First-principles data

Co3Ag3O4 (R-3m) by r2SCAN (remark: not the ground state) → ΔH_f -0.20 eV/atom
Mo6SiAs (No. 200) by HSEsol → D(E) averaged from about 0.2 eV below to about 0.2 eV above E_F 0.422 states/eV per atom
CaHg2Cd2S5 (Imm2) by PBEsol → volume 26.0 Å^3/atom
ScZrRuPt (No. 119) by r2SCAN → D(E) averaged from about 0.4 eV below to about 0.4 eV above E_F 0.639 states/eV per atom
BaRa2PbF8 (No. 123) by optB88-vdW → calculated energy gap 5.14 eV
K4InI3Br2 (No. 12), uniaxial strain ε = +3% along [010] by r2SCAN → lattice parameter a 15.35 Å, b-axis length 7.111 Å, lattice constant c 10.86 Å, mass per unit volume 3.207 g cm⁻³, mean distance to the closest neighbouring atom 3.355 Å, shortest center-to-vertex distance in the In coordination polyhedron 3.439 Å
Ti2Ru3Al (No. 65) by SevenNet-l3i5 (machine-learned potential) → ΔH_f -0.81 eV/atom
LiO2Cl (No. 63), under 1 GPa pressure by r2SCAN+rVV10 → volume 12.9 Å^3/atom [measured: LiO2Cl (P42/ncm) at ambient pressure: volume 14.35 Å³/atom (293 K, diffraction)]
Ge2Sn5Si (No. 35) by r2SCAN+rVV10 → D(E) averaged from about 0.4 eV below to about 0.4 eV above E_F 0.105 states/eV per atom
Rb4Na2PAs (No. 187) by PBEsol → lowest Γ-point phonon frequency excluding acoustic modes (imaginary reported as negative) 48.31 cm^-1
quaternary Heusler CrFeCoGe (F-43m) by MGGAC (remark: doubtful) → D(E) averaged from about 0.2 eV below to about 0.2 eV above E_F 0.583 states/eV per atom, avg. Fermi velocity v_F 2.824 10⁵ m/s, near-E_F spin polarization 47.13 %, largest single-site spin moment (m_max) 2.859 Bohr magnetons
Li2CaMgBr4Cl2 (No. 1), uniaxial strain ε = -1% along [010] by PBEsol → strain energy 0.254 meV per atom, uniaxial tensile stress (negative in compression) -0.340 GPa
AgSnP (R3m) by PBEsol → electron band mass 0.20 mₑ
Ru4CoAl5 (No. 123) by LDA → ΔH_f -0.63 eV/atom
TaIr3Al2 (No. 123) by PBEsol → D(E) averaged from about 0.2 eV below to about 0.2 eV above E_F 0.260 states/eV per atom, isotropic shear modulus μ (Hill approximation) 144.3 GPa, E_VRH 366.9 GPa, stiffness matrix element C11 475.6 GPa, stiffness matrix element C12 144.6 GPa, stiffness matrix element C13 187.3 GPa
2H-SiC, (11-20) biaxial strain, ε = -1.5% by GFN1-xTB (tight binding) → calculated energy gap 2.69 eV [measured: unstrained SiC (2H, P63mc): band gap 3.3 eV (indirect)]